Computed values

| Compound | Space group | System | Theory | Remark | Result | experiment |
|---|---|---|---|---|---|---|
| CdI2-type MgI2 | P-3m1 | (0001) surface plane | r²SCAN+rVV10 | - | semilocal ionisation energy 6.47 eV; semilocal electron affinity 2.43 eV | - |
| ATO-type SiO2 at 340 K and 8 bar | - | Xe alone | VASP (PBE-D3) | - | barrier through the crystal 0.650 RT; log10 of the Henry constant in mmol/(g bar) 1.43 | - |
| CdZn25OS25 | R3 | - | PBEsol | - | volume 19 Å³/atom | - |
| Si: silicon with 3 Si added, structure 8015c2 | - | - | Our DFT code (PBEsol) | - | energy from the start -1.69 eV | - |
| Ba2Si | Pnma | - | PBE | - | density 4.35 g/cm³; cohesive energy 3.11 eV/atom; states at Fermi level 0.02 per eV per atom | - |
| PbCu2O2 | C2/c | - | HSE06 | - | calculated least direct gap 1.66 eV | band gap = 1.7 eV (powder, optical measurement) |
| Sr4P6N12S | I-43m | - | r2SCAN | - | volume 15 Å³/atom | - |
| Th2Hg | I4/mcm | - | PBE | - | volume 30 Å³/atom | volume = 29.13 Å³/atom (diffraction) |
| barium in Ga18In18N36 of thickness 8 nm | - | - | HSE06 configuration-coordinate curves, with band edges from PBE+U shifted to HSE06 | - | barrier to electron capture 0.000124 eV | - |
| Sr3O(OH)4 | R-3m | - | vdW-DF-cx | - | formation energy -2.0 eV/atom | - |
| SrTaN2 | R-3m | - | PBE | - | volume 13 Å³/atom | - |
| B2 LiMg | Pm-3m | - | r2SCAN | - | density 1.28 g/cm³; energy above competing phases -3 meV/atom; cohesive energy 1.70 eV/atom; states at Fermi level 0.39 per eV per atom | - |
| LaTa3B2 | P6/mmm | - | r²SCAN+rVV10 | - | formation energy -0.2 eV/atom | - |
| pyrochlore TlTaO3 | - | - | r²SCAN+rVV10 | - | density 9.59 g/cm³; energy above competing phases -62 meV/atom; cohesive energy 6.36 eV/atom | - |
| Bi2MgTiO6 | I4mm | - | HSE06 | - | calculated band gap 2.6 eV | - |
| V4CuGe2As | I4/mcm | - | r2SCAN | - | volume 14 Å³/atom | - |
| CsPt2B2 | I4/mmm | (001) surface | r²SCAN+rVV10 | - | surface energy 0.6 J/m2 | - |
| Cs2ZrB6O12 | R-3 | (0001) surface plane | r²SCAN+rVV10 | - | surface energy 0.3 J/m2 | - |
| KNaTiO3 | C2/c | - | r2SCAN | - | volume 14 Å³/atom | - |
| KLiNb2O6 | P4mm | (100) surface plane | HSE06, with the vacuum from r²SCAN+rVV10 | - | ionisation energy by HSE06 5.19 eV; electron affinity by HSE06 at the most stable face 1.95 eV | - |
| LiFeSnO4 | Imma | - | r²SCAN+U | - | calculated least direct gap 2.04 eV | - |
| ThOsSi | Pnma | (101) surface plane | RPBE | on (101), nearest to Si | barrier to splitting gaseous N2 in RPBE 0.53 eV | - |
| RaNi12B6 | R-3m | (10-11) surface plane, without spin polarization | r2SCAN | - | surface energy 1.8 J/m2 | - |
| Cu4TiSe4 | P-43m | - | r2SCAN | - | electronic permittivity by r2SCAN 9.61 | - |
| GaAs grown at 875 °C and anion share 0.5 with Zn and O doping concentrations of 10^19 and 10^17.5 cm⁻³ | - | - | VASP (PBEsol with hybrid band edges) | - | log10 of the holes per cm³ 18.99; log10 of the compensating charge per cm³ 17.27; supersaturation 0.771 eV | - |
| MoSe2 (dopant: Nb, doping density: 10^20.7/cm³, growth: 700 °C at anion share 0.6) | - | - | VASP (PBEsol with hybrid band edges) | an upper limit | log10 of the compensating charge per cm³ 12 | - |
| SrPdAs | P63/mmc | (10-12) surface plane | r2SCAN | - | work function 3.8 eV | - |
| hcp Pb | P63/mmc | (20-23) surface | r2SCAN | - | work function 3.9 eV | Pb (Fm-3m): work function = 4.2 eV |
| Au-terminated Au/Ir bilayer on Pd(111) at an imposed strain ε = +0.3% | - | - | Our DFT code (PBE) | - | d-band centre -3.77 eV; lowest exchange energy with the second layer 0.42 eV; overpotential of oxygen reduction 0.673 V; dissolution potential 1.60 V | - |
| spinel CuRh2S4 | - | - | r2SCAN | - | volume 17 Å³/atom | volume = 16.76 Å³/atom (diffraction) |
| CuMo2N3 | P-6m2 | (10-11) surface | r²SCAN+rVV10 | - | surface energy 2.4 J/m2 | - |
| Pa2NiIn4Te2 | I4/mmm | - | r2SCAN | - | volume 25 Å³/atom | - |